Calculated properties

LaCuOSe (#129), As-on-Se substitution (AsSe), 1 in 8; AM05 (remark: doubtful: it includes the strain energy of another functional's geometry); substitutional energy: 1.21 eV
ordered AlP0.5As0.5 (11-20) surface (#160), 7.9 Å film; HSE; calculated E_gap: 1.91 eV
strontium calcium tin germanide (Sr4Ca4Sn3Ge) (#6); revTPSS; CBM effective mass: 0.22 m_e
TaMoSe3Te (P3m1), P substituting for Te, 1 in 4; rSCAN (remark: doubtful: it includes the strain energy of another functional's geometry); substitutional energy: 0.25 eV
zirconium titanium nitride (ZrTi5N6) (#12), (100)-oriented surface, 6.4 Å film; LDA; density of electronic states g(E) within roughly 0.2 eV on either side of the Fermi level: 0.363 states/eV per atom
GeSSe (#164), neutral Se vacancy (VSe), 54-atom cell; vdW-DF-cx; density of electronic states g(E) within roughly 0.4 eV on either side of the Fermi level: 0.160 states/eV per atom
Sb2SeTe2 (#160), nanosheet, 3 layers; PBE+D3(BJ) (remark: doubtful); electron affinity χ: 5.11 eV
ordered Ge0.25Si0.75 (11-20) surface (#156), 3.9 Å film, hydrogen-capped; HSE; ionisation energy: 6.06 eV
TiW2CN2 (#187); GGA-PBE; density of electronic states g(E) within roughly 0.4 eV on either side of the Fermi level: 0.239 states/eV per atom
Hf4CN2 (100) surface (#119), 4.5 Å film; GGA-PBEsol; work function: 3.08 eV
Al2GaTe2S2 (#6); PET-OMat-S (machine-learned potential); Debye temperature ΘD from the average sound velocity: 208.8 K
MoO3-II (#11), N-on-O substitution (NO) (2-fold site), 16.7% N; rev-vdW-DF2; net magnetic moment of the simulation cell (spin only): 0.999 Bohr magnetons; largest local spin magnetic moment μ_spin: 0.543 Bohr magnetons
strontium silver nickel arsenide (SrAgNiAs2) (#119), (100)-oriented surface, 6.4 Å film; GGA-PBE; calculated E_gap: 0.00 eV
tin silicide (SnSi2) (#156); MACE-MPA-0 (machine-learned potential); formation enthalpy: 0.14 eV per atom
α-TiCl3 (#148), nanosheet, 2 layers; rev-vdW-DF2; work function: 5.37 eV
bcc Fe (#229); GGA-PBE; volume: 11.4 Å^3/atom [expt.: volume 11.78 Å³/atom (298 K, diffraction)]
Zr-Ga compound ZrGa3 (#139), Al-on-Ga substitution (AlGa) (site 2 of 2), 16.7% Al; r²SCAN; density of electronic states g(E) within roughly 0.4 eV on either side of the Fermi level: 0.285 states/eV per atom
ordered Mo0.25W0.75O3 (#229); GGA-PBEsol (remark: doubtful: it includes the strain energy of another functional's geometry); formation enthalpy: -2.16 eV per atom
CsRbSn4Cl5Br5 (#1); LDA; formation energy referenced to the Cm phases of Cs2Sn4Cl5Br5 and Rb2Sn4Cl5Br5: 1.119 meV/atom
indium gallium phosphide (In3Ga4P7) (#1), Sn-on-In substitution (SnIn) (site 2 of 3), 1 in 6; GGA-PBEsol; substitutional energy: 1.11 eV
rock-salt HfN (Fm-3m), (001) surface, 13.5 Å film; SevenNet-l3i5 (machine-learned potential); γ_surf: 1.40 J m⁻²
chalcopyrite CdGeP2; GGA-PBE (remark: doubtful: it includes the strain energy of another functional's geometry); formation enthalpy: -0.12 eV per atom [expt.: formation enthalpy -0.252 eV/atom]
Ti3MoSi2C6 (C2); r²SCAN; volume: 12.1 Å^3/atom
titanium nitride (TiN) (#194), neutral Ti vacancy (VTi), 48-atom cell, N-rich; PET-OMat-S (machine-learned potential); defect formation enthalpy ΔHf: 0.98 eV